DFT results

* alpha-quartz SiO2 [P3121], -1.2% biaxial strain in the (0001) plane: HSE06@PBE calculated smallest valence-to-conduction band gap at the same k-point 8.020 eV; vs experiment: unstrained SiO2 (P42/mnm): optical gap = 8.75 eV (single crystal, 290 K, optical absorption threshold)
* lithium zirconium nitride (Li$_{2}$ZrN$_{2}$) [P$\bar{3}$m1, trigonal]: GW (G₀W₀@PBEsol) calculated smallest valence-to-conduction band gap at the same k-point 3.356 eV
* NaNCO [R3m]: PBE0 calculated smallest valence-to-conduction band gap at the same k-point 6.833 eV
* zinc-blende ZnTe, at 4 GPa: GW (G₀W₀@PBE) calculated smallest valence-to-conduction band gap at the same k-point 2.647 eV; vs experiment: ZnTe (F-43m) at ambient pressure: band gap = 2.26 eV
* FeSi-type ruthenium monosilicide [P2$_{1}$3, cubic]: HSEsol (remark: doubtful: the step to a band edge, which was taken from another method's bands, may not hold here) calculated smallest valence-to-conduction band gap at the same k-point 0.719 eV; vs experiment: band gap = 0.31 eV (activated resistivity)
* InAl2P2Sb [I-4m2]: hybrid DFT (HSE06) calculated smallest valence-to-conduction band gap at the same k-point 1.581 eV
* rhombohedral perovskite potassium niobate, -2.25% biaxial strain in the (0001) plane: HSE06@PBE calculated smallest valence-to-conduction band gap at the same k-point 4.584 eV
* zinc-blende gallium arsenide, -2.4% uniaxial strain along [110]: DFT (r2SCAN) calculated smallest valence-to-conduction band gap at the same k-point 0.864 eV; vs experiment: unstrained GaAs (zincblende, F-43m): band gap = 1.4 eV
* rutile SnO2 [P42/mnm]: AM05+SOC calculated smallest valence-to-conduction band gap at the same k-point 0.928 eV; vs experiment: band gap = 3.7 eV (rutile)
* lithium borocarbide (LiBC) [P6$_{3}$/mmc, hexagonal]: HSE06@PBE calculated smallest valence-to-conduction band gap at the same k-point 1.949 eV
* zinc-blende CdTe [F-43m], +1.5% biaxial strain in the (001) plane, other dimensions held: HSE06@PBE calculated smallest valence-to-conduction band gap at the same k-point 1.321 eV; vs experiment: unstrained CdTe (sphalerite, F-43m): band gap = 1.5 eV (at Γ)
* silicon diselenide (SiSe$_{2}$) [I$\bar{4}$2d, tetragonal]: DFT (PBE) calculated smallest valence-to-conduction band gap at the same k-point 2.646 eV
* YScN2 [P-4m2], on the lattice of YGaN2: DFT (LDA) calculated smallest valence-to-conduction band gap at the same k-point 1.931 eV
* zinc silicon nitride (ZnSiN$_{2}$) [R$\bar{3}$m, rhombohedral], -1.5% uniaxial strain along [1-100]: PBE+D3 calculated smallest valence-to-conduction band gap at the same k-point 2.841 eV
* B1 sodium iodide, at 1 GPa: GW (G₀W₀@PBE) calculated smallest valence-to-conduction band gap at the same k-point 5.760 eV; vs experiment: NaI (rock salt, Fm-3m) at ambient pressure: band gap = 5.9 eV (mostly low-temperature values)
* antifluorite rubidium telluride: DFT (PBE) calculated smallest valence-to-conduction band gap at the same k-point 2.231 eV